First-principles data

crystal & symmetry & system & functional & remark & result & measured \\
\hline
YInAlN3 & P21 & +3.6% shear strain between [100] and [010] & GGA-PBEsol & - & calculated smallest direct gap 2.169 eV & - \\
VNbS4 & P-6m2 & - & rVV10 & - & volume 19.1 Å³ per atom & - \\
NiSnCl6 & R3 & same cell size and shape as NiSnBr6 & rev-vdW-DF2 & doubtful & hole mass (harmonic mean over directions) 5.774 m_e & - \\
PtF2 & P42/mnm & - & MS2 & - & density of states within about 0.2 eV of the Fermi level 0.744 states/eV per atom & - \\
LaAlO3 & I4/mcm & - & GGA-PBE & - & density 6.402 g/cm³; mean distance to the nearest neighbour 2.040 Å; lattice constant a 5.382 Å; lattice constant c 7.661 Å; mean distance from the La site to its 8 nearest neighbours 2.612 Å & LaAlO3 (rhombohedral perovskite, R-3c): density 6.51 g/cm³ \\
Ca3SbN & Pm-3m & - & PET-OMat-S (machine-learned potential) & - & volume 23.1 Å³ per atom & volume 22.87 Å³/atom (diffraction) \\
Ga2PBr & P-6m2 & - & LDA & - & hole mass (harmonic mean over directions) 0.802 m_e & - \\
Ni2GeSi & P21/m & - & LDA & - & density of states within about 0.2 eV of the Fermi level 0.266 states/eV per atom & - \\